{"formula": "CCl3F3Si", "sg": "C2/m, no. 12", "xc": "rVV10", "volume [A^3/atom]": 20, "measured": "volume = 21.24 Å³/atom (diffraction)"}
{"formula": "HfPd2In", "sg": "P4/mmm, no. 123", "xc": "HSE06", "volume [A^3/atom]": 18}
{"formula": "In2Al4P3Sb3", "sg": "P3m1, no. 156", "xc": "revPBE0", "volume [A^3/atom]": 27}
{"formula": "CoCuAl2", "sg": "Cmme", "xc": "r²SCAN+rVV10", "volume [A^3/atom]": 12}